Computed values

Within PBE+U, BaVF7 (space group P21/m) is found to have a lattice parameter a of 5.020 Å, a lattice parameter b of 7.475 Å, a lattice parameter c of 6.955 Å and a conventional unit cell angle β of 94.80 °.

HfTiS4 (space group Pc) was studied in GGA-PBE, where its lattice parameter a equals 6.033 Å, its lattice parameter b equals 6.188 Å, its lattice parameter c equals 6.290 Å, its ρ equals 5.087 g/cm³, its nearest-neighbor distance averaged over all atoms equals 2.457 Å and its conventional unit cell angle β equals 99.68 °.

MgCd2Hg3Se6 (space group P3m1) was studied in GGA-PBEsol, where its lattice parameter a equals 4.314 Å, its lattice parameter c equals 21.01 Å, its ρ equals 6.496 g/cm³, its nearest-neighbor distance averaged over all atoms equals 2.628 Å, its minimum distance from Se to its nearest neighbors equals 2.583 Å and its longest Se bond length in the first coordination shell equals 2.667 Å.

Within r²SCAN, orthorhombic zinc tin nitride (space group Pna2₁) is found to have a lattice parameter a of 5.853 Å, a lattice parameter b of 6.738 Å, a lattice parameter c of 5.482 Å, a ρ of 6.516 g/cm³ and a nearest-neighbor distance averaged over all atoms of 2.052 Å. Measurements on ZnSnN2 (Pna21) find a = 5.954 Å (film, synchrotron XRD, on the paper's own axes).

Within GGA-PBEsol, Co₃PdB₂ (space group Fmm2) ([001] axis strained uniaxially by +3%) is found to have a lattice parameter a of 4.262 Å, a lattice parameter b of 7.122 Å, a lattice parameter c of 7.321 Å, a ρ of 9.110 g/cm³, a nearest-neighbor distance averaged over all atoms of 2.146 Å and a minimum distance from Co to its nearest neighbors of 2.137 Å.

bismuth nickel oxide (space group R3c) was studied in GGA-PBEsol, where its lattice parameter a equals 5.424 Å, its lattice parameter c equals 13.07 Å, its ρ equals 9.444 g/cm³ and its nearest-neighbor distance averaged over all atoms equals 2.020 Å.

Within r²SCAN, CoSb3 (space group Im-3) (+0.5% uniaxial strain along [111]) is found to have a lattice parameter a of 9.059 Å, a ρ of 7.580 g/cm³, a nearest-neighbor distance averaged over all atoms of 2.525 Å, a minimum distance from Sb to its nearest neighbors of 2.524 Å, a longest Sb bond length in the first coordination shell of 2.531 Å and a mean ε_trans of -0.119 %. Experimentally, unstrained CoSb3 (skutterudite, Im-3) has a = 9.034 Å (298 K) and a density of 7.64 g/cm³ (298 K, X-ray density).

Within rev-vdW-DF2, CdSiSe₂ (space group P-6m2) ([0001] axis strained uniaxially by -2%) is found to have a lattice parameter a of 4.426 Å, a lattice parameter c of 12.31 Å, a ρ of 4.743 g/cm³, a nearest-neighbor distance averaged over all atoms of 2.520 Å, a minimum distance from Cd to its nearest neighbors of 2.707 Å and a longest Cd bond length in the first coordination shell of 2.756 Å.

PbFCl-type yttrium oxide chloride (+1.5% equibiaxial strain in (001)) was studied in GGA-PBEsol, where its lattice parameter a equals 3.922 Å, its lattice parameter c equals 6.449 Å, its ρ equals 4.700 g/cm³, its nearest-neighbor distance averaged over all atoms equals 2.475 Å, its minimum distance from Cl to its nearest neighbors equals 2.945 Å and its longest Cl bond length in the first coordination shell equals 3.922 Å. In experiments on unstrained YOCl (P4/nmm), a = 3.895, c = 6.584 Å (powder X-ray diffraction).

cubic perovskite CaSnO3 (space group Pm-3m) was studied in GGA-PBEsol, where its lattice parameter a equals 4.023 Å, its ρ equals 5.273 g/cm³ and its nearest-neighbor distance averaged over all atoms equals 2.178 Å. Experimentally, it has a = 3.8 Å (diffraction). Experimentally, CaSnO3 (perovskite type, Pnma) has a density of 5.572 g/cm³ (X-ray cell volume).

Within r²SCAN, alpha-Bi2O3 (space group P21/c) is found to have a lattice parameter a of 5.881 Å, a lattice parameter b of 8.178 Å, a lattice parameter c of 7.497 Å, a ρ of 9.308 g/cm³, a nearest-neighbor distance averaged over all atoms of 2.160 Å and a conventional unit cell angle β of 112.8 °. Experimentally, it has a = 5.849, b = 8.166, c = 7.51 Å (monoclinic alpha, P21/c setting, on the paper's own axes) and a density of 9.371 g/cm³ (α (bismite), X-ray).

Within GGA-PBEsol, ordered Hf₀.₅Ti₀.₅O₂ (space group C2/m) ([010] axis strained uniaxially by +3%) is found to have a lattice parameter a of 10.67 Å, a lattice parameter b of 4.036 Å, a lattice parameter c of 7.670 Å, a ρ of 6.246 g/cm³, a nearest-neighbor distance averaged over all atoms of 1.940 Å and a minimum distance from Ti to its nearest neighbors of 1.864 Å. Measurements on unstrained Hf0.5Ti0.5O2 (Pbcn) find a density of 7.21 g/cm³.

Within GGA-PBE, Mo₂RhNiAl₄ (space group R-3m) (P = 12 GPa) is found to have a lattice parameter a of 4.232 Å, a lattice parameter c of 20.51 Å, a ρ of 7.226 g/cm³ and a nearest-neighbor distance averaged over all atoms of 2.540 Å.

In₅AlAs₆ (space group Cm) ([100] axis strained uniaxially by -1.5%) was studied in r²SCAN, where its lattice parameter a equals 22.06 Å, its lattice parameter b equals 4.272 Å, its lattice parameter c equals 7.415 Å, its ρ equals 5.332 g/cm³, its nearest-neighbor distance averaged over all atoms equals 2.570 Å and its minimum distance from In to its nearest neighbors equals 2.610 Å.

Within GGA-PBE, Li₃AgB₄C₄ (space group P2/m) is found to have a lattice parameter a of 4.801 Å, a lattice parameter b of 2.770 Å, a lattice parameter c of 7.590 Å, a ρ of 3.621 g/cm³, a nearest-neighbor distance averaged over all atoms of 1.870 Å and a conventional unit cell angle β of 91.87 °.

Within GGA-PBEsol, NaLiBa₆N₂ (space group P-6m2) (+1% equibiaxial strain in (0001)) is found to have a lattice parameter a of 8.339 Å, a lattice parameter c of 6.838 Å, a ρ of 3.556 g/cm³, a nearest-neighbor distance averaged over all atoms of 3.002 Å, a minimum distance from Na to its nearest neighbors of 4.180 Å and a longest Na bond length in the first coordination shell of 4.369 Å.